Calculated properties

At the PBE level, NbRu3Al2 (P-3m1) shows a cell parameter a of 4.344 Å, a lattice parameter c of 5.279 Å, a mass density of 8.665 g cm⁻³, an average nearest-neighbor distance of 2.621 Å and a minimum nearest-neighbour distance of 2.611 Å.

According to PBE, LaYTa2O8 (P2) has a cell parameter a of 5.242 Å, a unit cell dimension b of 5.671 Å, a lattice parameter c of 5.427 Å and an angle β between the conventional lattice vectors a and c of 96.59 °.

According to r²SCAN, the point defect Sb(S) (next to 3 Sn) in HfSn3S8 (R-3m) (substitution level 1/32) has a cell parameter a of 7.467 Å, a lattice parameter c of 17.94 Å, an average of the 3 shortest interatomic distances from the doping site of 2.873 Å and a per-atom volume change ΔV/V0 of 1.662 %.

According to PBE, Co (Fd-3m) has a cell parameter a of 6.510 Å, a mass density of 8.511 g cm⁻³, an average nearest-neighbor distance of 2.434 Å and a minimum nearest-neighbour distance of 2.302 Å. Measurements on Co (P63/mmc) find a density of 8.862 g/cm³ (300 K).

At the r²SCAN level, Cd3S2Se (Imm2) shows a cell parameter a of 4.220 Å, a unit cell dimension b of 12.66 Å, a lattice parameter c of 5.963 Å, a mass density of 5.006 g cm⁻³, an average nearest-neighbor distance of 2.564 Å and a minimum nearest-neighbour distance of 2.548 Å.

At the PBE level, Hf substituting for Y in YScCo4B4 (P4/mmm) (1 in 4) shows a cell parameter a of 3.504 Å, a lattice parameter c of 8.800 Å, an average of the 16 shortest interatomic distances from the doping site of 2.836 Å and a per-atom volume change ΔV/V0 of -2.282 %.

At the rVV10 level, VNi3Te8 (C2/m) shows a cell parameter a of 13.28 Å, a unit cell dimension b of 3.875 Å, a lattice parameter c of 13.23 Å, a mass density of 6.890 g cm⁻³, an average nearest-neighbor distance of 2.633 Å and an angle β between the conventional lattice vectors a and c of 118.0 °.

According to PBEsol, TiNbO4 (Cmmm) has a cell parameter a of 6.621 Å, a unit cell dimension b of 6.759 Å, a lattice parameter c of 2.952 Å, a mass density of 5.148 g cm⁻³, an average nearest-neighbor distance of 1.980 Å and a minimum nearest-neighbour distance of 1.967 Å.

According to PBE, beta-cristobalite SiO2 (I-42d) (biaxially strained by +1% in the (001) plane) has a cell parameter a of 5.092 Å and a lattice parameter c of 7.336 Å. Measurements on unstrained SiO2 (β-cristobalite, I-42d) find a = 5.07, c = 7.17 Å.

According to r²SCAN, C49 TiSi2 has a cell parameter a of 3.529 Å, a unit cell dimension b of 13.53 Å, a lattice parameter c of 3.565 Å, a mass density of 4.059 g cm⁻³, an average nearest-neighbor distance of 2.489 Å and a minimum nearest-neighbour distance of 2.378 Å. Experimentally, it has a density of 3.9 g/cm³ (C49). Experimentally, TiSi2 (Cmcm) has a = 3.55, b = 13.49, c = 3.55 Å (film, X-ray diffraction, on the paper's own axes).

According to r²SCAN, Mg3ZnO4 (P3m1) has a cell parameter a of 3.240 Å and a lattice parameter c of 10.40 Å.

At the PBEsol level, K4PbO4 (P-1) shows a cell parameter a of 6.551 Å, a unit cell dimension b of 6.571 Å, a lattice parameter c of 9.897 Å, a mass density of 3.807 g cm⁻³, an average nearest-neighbor distance of 2.343 Å and a mean interatomic distance between lead and its 4 nearest neighbouring atoms of 2.092 Å. In the lab, it shows a = 6.586, b = 6.584, c = 9.866 Å (diffraction, on the paper's own axes).